Within r²SCAN, CoGd<sub>3</sub> in Pnma is found to have an average volume per atom of 26.7 A^3/atom. Measurements on it find a volume of 26.57 Å³/atom (diffraction).

Ba<sub>2</sub>NiO<sub>6</sub>Pt in P2<sub>1</sub>/m (treated as non-magnetic) was studied in r2SCAN+U, where its average volume per atom equals 14.4 A^3/atom.

Be<sub>5</sub>O<sub>4</sub>Te in P-42<sub>1</sub>m was studied in HSEsol, where its average volume per atom equals 10.1 A^3/atom.

Within r²SCAN, CaGe38TcTe8Se32 in P1 is found to have an average volume per atom of 25.5 A^3/atom.